DFT results

MgTcSi62 (R3m) by HSE06 => calculated energy band gap 0.65 eV
ScTe (P-3m1) by r2SCAN+rVV10 => V/N 25.2 Å³ per atom [measured: ScTe (P63/mmc): volume = 24.71 Å³/atom (293 K, diffraction)]